DFT results

At the GGA-PBE level, TaNbNi₆ in No. 25 (+1.5% biaxial strain in the (100) plane, other dimensions held) shows a mean nearest-neighbor separation of 2.575 angstrom, a smallest first-neighbour distance of tantalum of 2.599 angstrom and a longest center-to-vertex distance in the Ta coordination polyhedron of 2.679 angstrom.
At the r2SCAN meta-GGA level, TiMo in No. 65 (+3.38% shear strain between [100] and [010]) shows a frequency of the lowest Γ-point optical mode (negative values denote imaginary frequencies) of 168.6 cm^-1.
According to GGA-PBEsol, CoPtNi in No. 156 has a mass density of 14.08 g/cm^3, a mean nearest-neighbor separation of 2.484 angstrom, an a of 2.622 angstrom, a cell length c of 6.194 angstrom and a mean Pt-site bond distance (CN = 12) of 2.629 angstrom.
According to GGA-PBEsol, Co₄HfZrSi₄ in No. 12 (+1% biaxial strain in the (010) plane) has an atomic volume of 13 Å3/atom.
According to DFT-LDA, MnO2 in I41/amd (remark: not the ground state) has a formation enthalpy of -1.8 eV/atom. In experiments on MnO2 (pyrolusite, P42/mnm), the formation enthalpy is -520.3 kJ/mol (298 K).
At the HSE06 hybrid DFT level, GeSi₄ in No. 166 shows a calculated energy gap of 1.2 eV. Experiment gives Si0.8Ge0.2 (alloy, amorphous) an optical gap of 1.62 eV (film, hydrogenated (a-Si1-xGex:H), glow discharge).
According to r2SCAN meta-GGA, CsCu₂Cl₃ in No. 63 (-0.8% biaxial strain in the (001) plane) has a strain energy of 0.454 meV/atom and an average in-plane normal stress (+ tensile, − compressive) of -0.119 GPa.
At the GGA-PBE level, TlSe-type InTe (-0.75% uniaxial strain along [110]) shows an a of 8.571 angstrom, a cell length c of 7.207 angstrom, a mass density of 6.084 g/cm^3, a mean nearest-neighbor separation of 3.039 angstrom, a smallest first-neighbour distance of tellurium of 2.850 angstrom and a longest center-to-vertex distance in the Te coordination polyhedron of 2.853 angstrom. In experiments on unstrained InTe (I4/mcm), the density is 6.29 g/cm³ (298 K). In experiments on unstrained InTe (TlSe type, tetragonal, I4/mcm), a = 8.437, c = 7.139 Å.
At the GGA-PBE level, CoMnB₂ in No. 38 shows a mass density of 6.976 g/cm^3, a mean nearest-neighbor separation of 1.972 angstrom, an a of 2.984 angstrom, a unit cell dimension b of 2.930 angstrom, a cell length c of 7.380 angstrom and a mean Mn-site bond distance (CN = 7) of 2.149 angstrom.
According to PBE+D3(BJ), InGa₃Te₄ in No. 156 (+2% biaxial strain in the (0001) plane) has an atomic volume of 32 Å3/atom.
According to GFN1-xTB (tight binding), fcc Ag has an atomic volume of 19 Å3/atom. In the lab, Ag (Fm-3m) shows a volume of 16.87 Å³/atom (diffraction).
At the GGA-PBEsol level, HfZrPdPtSi₂ in No. 26 (-0.8% biaxial strain in the (010) plane) shows a calculated energy gap of 0.0 eV.
According to r2SCAN meta-GGA, TaO₂H in No. 123 (on the lattice of TaO2F) has a mean nearest-neighbor separation of 1.957 angstrom and a mean H-site bond distance (CN = 2) of 2.036 angstrom.
According to r2SCAN meta-GGA, FeVO₃ in No. 161 has a magnetization M of 1.2 μ_B/atom. When FeVO3 (phase not stated) is measured, the saturation moment per atom is 0.03 μB (4.2 K, at 11 kG, weak net moment, vibrating coil magnetometer).
According to r2SCAN meta-GGA, LuHfNO₂ in No. 51 has an atomic volume of 13 Å3/atom.
According to GGA-PBEsol, Pb₂HgSn₂Te₅ in No. 99 (+2% biaxial strain in the (001) plane) (remark: doubtful: the k-mesh, or the interpolation on it, may be too coarse) has a density of states within about 0.2 eV of the Fermi energy of 0.339 states/eV per atom, a strain energy of 8.452 meV/atom and an average in-plane normal stress (+ tensile, − compressive) of 2.111 GPa.
According to GGA-PBE, Ga₄P₂AsSb in No. 25 has a longest center-to-vertex distance in the P coordination polyhedron of 2.433 angstrom.
According to r2SCAN meta-GGA, Ti2WSi2Ge4 in C2 (+1.6% uniaxial strain along [010]) has an a of 4.812 angstrom, a unit cell dimension b of 8.508 angstrom, a cell length c of 6.611 angstrom, a mass density of 7.684 g/cm^3, a mean nearest-neighbor separation of 2.595 angstrom and a smallest first-neighbour distance of tungsten of 2.600 angstrom.
At the WC level, TiTaCo₂ in No. 123 (remark: doubtful: it includes the strain energy of another functional's geometry) shows a formation enthalpy of -0.3 eV/atom.
According to GGA-PBEsol, PbZn₂PAs in No. 99 has a formation enthalpy of 0.0 eV/atom.
At the GGA-PBE level, ScInSiGeO7 in P1 shows an atomic volume of 13 Å3/atom.
According to PBE+U, FeVAlO4 in Imma has an a of 5.815 angstrom, a unit cell dimension b of 6.017 angstrom and a cell length c of 8.568 angstrom.
According to MACE-MPA-0 (machine-learned potential), HfTiO4 in R-3m (at 20 GPa) has an atomic volume of 9 Å3/atom.
At the GGA-PBE level, Mg₇CdO₈ in No. 10 (remark: doubtful) shows a hole eff. mass (directional harmonic avg.) of 1.327 m_e.
According to MACE-MPA-0 (machine-learned potential), Zn7S6Se in Imm2 has a G_VRH of 30.45 GPa, a VRH Young's modulus of 79.59 GPa, a Hill-averaged Poisson ratio of 0.307, a longitudinal wave speed cL in a polycrystal of 5.112 km/s, a S-wave velocity of the polycrystalline material of 2.699 km/s and a Debye temperature from elastic constants of 327.2 K.
At the r2SCAN+rVV10 level, Ru₃Cu in No. 25 shows a formation enthalpy of 0.2 eV/atom.
At the GGA-PBEsol level, a two-dimensional structure of In₄AlGaS₆ (remark: doubtful) shows an ionisation energy of 6.4 eV.
According to PET-OMat-S (machine-learned potential), Co2PtNi in Pmmm has an atomic volume of 12 Å3/atom.
According to r2SCAN meta-GGA, SiGe in No. 194 has a formation enthalpy of 0.5 eV/atom.
At the GGA-PBEsol level, CdGeNAs in No. 156 (at 3 GPa) shows an atomic volume of 19 Å3/atom.
At the GFN1-xTB (tight binding) level, HfTi₃O₈ in No. 3 (-2% uniaxial strain along [001]) shows a calculated energy gap of 1.8 eV.
According to MACE-MPA-0 (machine-learned potential), Fe₂Ni₅ in No. 166 (+1.5% biaxial strain in the (11-20) plane, other dimensions held) has a strain energy of 7.054 meV/atom and an average in-plane normal stress (+ tensile, − compressive) of 6.440 GPa.